| compound | space group | system | method | remark | result | experiment |
|---|---|---|---|---|---|---|
| hexagonal BN | - | at 2 GPa | DFT-LDA | - | atomic volume 8.2 A^3/atom | BN (P63/mmc) at ambient pressure: volume 9.04 Å³/atom (diffraction) |
| ScHf3Ti2 | Amm2 | - | PET-OMAD-S (machine-learned potential) | - | incompressibility 87 GPa | - |
| KTl2TaO4 | #8 | -1.5% biaxial strain in the (001) plane | DFT (PBEsol) | - | calculated direct band gap 3.083 eV | - |
| Lu3S4 | C2/m | - | SevenNet-l3i5 (machine-learned potential) | - | atomic volume 22.9 A^3/atom | - |
| ordered Sn0.5Ge1.5C | #156 | at 5 GPa | HSE06 hybrid DFT | without LO-TO splitting | highest-frequency Γ mode without LO–TO splitting 706 cm-1 | - |
| Sr2CaPbS4 | #10 | - | r2SCAN meta-GGA | - | ε(0) 17.0 | - |
| Ba3BrCl5 | #38 | - | DFT (PBEsol) | - | incompressibility 31 GPa | - |
| WRh | #123 | - | HSE06 hybrid DFT | - | average DOS within approximately ±0.2 eV of the Fermi level 0.355 states/eV per atom; mean Fermi velocity ⟨vF⟩ 9.459 10⁵ m/s | - |
| BaAu2Ga2 | I4/mmm | +0.75% uniaxial strain along [001] | DFT-LDA | - | atomic volume 22.0 A^3/atom | - |
| BeCuP | F-43m | - | evGW0@r²SCAN | - | calculated VBM–CBM gap 1.12 eV | - |
| CsRbLi2Se2 | #99 | - | r2SCAN meta-GGA | - | unit-cell edge length a 4.642 angstrom; c-axis length 7.809 angstrom; ρ 3.850 g/cm³; average distance from each atom to its closest neighbor 2.953 angstrom | - |
| ordered In0.8Ga0.2P | #160 | - | TM | - | enthalpy of formation -0.18 eV/atom | - |
| ordered YTe0.5S0.5 | #166 | - | r²SCAN+rVV10+SOC | - | enthalpy of formation -1.99 eV/atom | - |
| In2Ga3Al2Sb7 | #160 | - | r2SCAN meta-GGA | - | enthalpy of formation -0.23 eV/atom | - |
| 1T-HfSe2 | - | -2.4% uniaxial strain along [11-20] | PET-OMAD-S+D3(BJ) (machine-learned potential) | - | lowest zone-center optical phonon frequency (negative if imaginary) 106.5 cm-1 | - |
| NaCd2GaSe4 | #121 | - | N12 | - | calculated VBM–CBM gap 1.05 eV | - |
| GeS2 | #122 | - | HSE06 hybrid DFT | - | calculated direct band gap 3.980 eV | - |
| Zr2Nb | I4/mmm | on the lattice of Ta2Nb | r2SCAN meta-GGA | - | average DOS within approximately ±0.2 eV of the Fermi level 1.442 states/eV per atom; mean Fermi velocity ⟨vF⟩ 4.119 10⁵ m/s; ħω_p (directional average) 6.964 eV; Drude plasma frequency for light polarized in the basal plane 7.443 eV; c-axis unscreened plasma energy 5.891 eV; directionally averaged resistivity–mean free path product 5.203 10⁻¹⁶ Ω m² | - |
| TaMnFeSn | #216 | - | DFT (PBEsol) | - | lowest zone-center optical phonon frequency (negative if imaginary) 160.7 cm-1 | - |
| K3AuSeS | R3c | - | DFT (PBEsol) | - | atomic volume 32.5 A^3/atom | - |
| Cd4Zn4S5Se3 | #160 | - | PET-OMAD-S (machine-learned potential) | without LO-TO splitting | highest-frequency Γ mode without LO–TO splitting 324 cm-1 | - |
| CdSiN2 | #122 | - | r2SCAN meta-GGA | - | lowest zone-center optical phonon frequency (negative if imaginary) 126.5 cm-1; ε∞ (isotropic average) 5.350; long-wavelength index of refraction (isotropic average) 2.313; Δn (ne − no) -0.063 | - |
| Cs2O | #225 | on the lattice of Rb2O | DFT-LDA | - | calculated VBM–CBM gap 1.85 eV | unstrained Cs2O (R-3m): band gap 2.0 eV (approximate) |
| MnCoNi3 | Cm | - | MEAM (force field) | - | incompressibility 185 GPa | - |